Simulation summary

DFT (PBE) predicts that hexagonal ILa2Mn in P-6m2 has a highest magnetic moment on any atom of 3.79 Bohr magnetons, a saturation magnetization of 0.32 T, a magnitude of the spin polarisation of the Fermi-level density of states of 33 % and an energy of the lowest non-ferromagnetic order relative to the ferromagnetic state of 3.3 meV per magnetic atom.
DFT (r2SCAN) predicts that EuBiS2F in P4/nmm has a highest magnetic moment on any atom of 6.58 Bohr magnetons, a saturation magnetization of 0.71 T, a magnitude of the spin polarisation of the Fermi-level density of states of 82 % and an energy of the lowest non-ferromagnetic order relative to the ferromagnetic state of 0.0 meV per magnetic atom.
DFT (r2SCAN) gives triclinic AlMnOs in P-1 a highest magnetic moment on any atom of 3.36 Bohr magnetons, a saturation magnetization of 0.00 T, a magnitude of the spin polarisation of the Fermi-level density of states of 0.0 % and an energy of the lowest non-ferromagnetic order relative to the ferromagnetic state of -189.7 meV per magnetic atom.
Experimentally, Ce2Ge5Rh3 (Ibam) has an ordered moment of 0.31 μB (for Ce, at 1.6 K, by neutron diffraction, on a polycrystal). DFT (r2SCAN) predicts that orthorhombic Ce2Ge5Rh3 in Ibam (remark: the magnetic order is undecided) has a highest magnetic moment on any atom of 0.87 Bohr magnetons, a saturation magnetization of 0.02 T, a magnitude of the spin polarisation of the Fermi-level density of states of 9 % and an energy of the lowest non-ferromagnetic order relative to the ferromagnetic state of -4 meV per magnetic atom.
r2SCAN+U predicts that monoclinic H3Mo2NaNi2O10 in C2/m has a highest magnetic moment on any atom of 1.71 Bohr magnetons, a saturation magnetization of 0.00 T and an energy of the lowest non-ferromagnetic order relative to the ferromagnetic state of -4 meV per magnetic atom.
r2SCAN+U predicts that rhombohedral CoNiO6Ti2 in R3 has a highest magnetic moment on any atom of 2.57 Bohr magnetons, a saturation magnetization of 0.00 T and an energy of the lowest non-ferromagnetic order relative to the ferromagnetic state of -11 meV per magnetic atom.
As measured, SbSeU (P4/nmm) has an ordered moment of 1.5 μB (ZrSiS type, for U) and a saturation moment per atom of 0.56 μB (5 K, spontaneous moment from easy-axis magnetisation). DFT (r2SCAN) gives tetragonal SbSeU in P4/nmm (remark: the magnetic order is undecided) a highest magnetic moment on any atom of 2.60 Bohr magnetons, a saturation magnetization of 0.41 T, a magnitude of the spin polarisation of the Fermi-level density of states of 63 % and an energy of the lowest non-ferromagnetic order relative to the ferromagnetic state of 3 meV per magnetic atom.
DFT (r2SCAN) predicts that Li2EuN2 in P-3m1 has a highest magnetic moment on any atom of 6.03 Bohr magnetons, a saturation magnetization of 0.99 T, a magnitude of the spin polarisation of the Fermi-level density of states of 100 % and an energy of the lowest non-ferromagnetic order relative to the ferromagnetic state of 13 meV per magnetic atom.
DFT (r2SCAN) predicts that orthorhombic GaPaPt in Pnma (remark: the magnetic order is undecided) has a highest magnetic moment on any atom of 0.16 Bohr magnetons, a saturation magnetization of 0.00 T, a magnitude of the spin polarisation of the Fermi-level density of states of 0.0 % and an energy of the lowest non-ferromagnetic order relative to the ferromagnetic state of -1 meV per magnetic atom.
Experimentally, MnO3Ti (R-3) has an ordered moment of 4.55 μB (powder, for Mn, 4.2 K, neutron diffraction). r2SCAN+rVV10 gives ilmenite-type MnO3Ti a highest magnetic moment on any atom of 4.03 Bohr magnetons, a saturation magnetization of 0.00 T and an energy of the lowest non-ferromagnetic order relative to the ferromagnetic state of -48 meV per magnetic atom.
r2SCAN+U gives orthorhombic Fe2Na5O8 in Cmm2 a highest magnetic moment on any atom of 2.36 Bohr magnetons, a saturation magnetization of 0.00 T and an energy of the lowest non-ferromagnetic order relative to the ferromagnetic state of -6 meV per magnetic atom.
r2SCAN+U gives monoclinic F6FeMn in C2 a highest magnetic moment on any atom of 4.04 Bohr magnetons, a saturation magnetization of 0.00 T and an energy of the lowest non-ferromagnetic order relative to the ferromagnetic state of -62.5 meV per magnetic atom.